First-principles data

antifluorite Mg$_2$Ge (111) surface, 7.3 Å film | PW91 | ionization potential 3.39 eV
W$_2$Ti$_2$C$_3$Si in #164 | PET-OMAD-S (machine-learned potential) | VRH shear modulus G 135.3 GPa | aggregate Young's modulus Y (VRH) 342.0 GPa | c$_{11}$ 391.5 GPa | c$_{12}$ 145.6 GPa | c$_{13}$ 183.0 GPa | c$_{33}$ 363.0 GPa
rock salt TiC, Mo atom occupying a Ti lattice site (Mo$_{Ti}$), 1 in 16 | DFT (r2SCAN) | energy of substitution 1.43 eV
LuYTa$_2$O$_8$ in #5 | DFT-PBEsol | calculated largest eigenvalue gap in the neighborhood of the Fermi level 4.016 eV | calculated HOMO-LUMO energy gap ΔE$_{HL}$ 4.016 eV
ordered Ge$_{0.75}$Si$_{0.25}$ in #115, neutral missing Ge atom (V$_{Ge}$) (next to 2 Ge and 2 Si), 32-atom cell | HSEsol (remark: doubtful: the moment doesn't fit the electron count, so bands are partly filled on this k-mesh) | calculated HOMO-LUMO energy gap ΔE$_{HL}$ 0.000 eV | total magnetization of the cell 0.516 μ_B | maximum site-projected spin moment 0.072 μ_B
MoTe2 in P21/m | PBE+D3(BJ) | a-axis lattice constant 6.336 Å | b lattice parameter 3.468 Å | c lattice constant 13.28 Å | mass per unit volume 8.016 g/cm3 | mean nearest-neighbor separation 2.729 Å | cell angle beta (conventional cell) 94.21 °; vs measured: a = 6.313, b = 3.471, c = 13.805 Å (powder XRD, on the paper's own axes), density = 7.67 g/cm³ (β, monoclinic)
orthorhombic NiGe in Pnma, (100) surface, 8.0 Å film | DFT-PBEsol | DOS near E$_F$ (about ±0.2 eV) 0.577 states/eV per atom
ordered GaAs$_{0.5}$Sb$_{0.5}$ in #156, neutral missing As atom (V$_{As}$), 36-atom cell | DFT (LDA) | calculated HOMO-LUMO energy gap ΔE$_{HL}$ 0.000 eV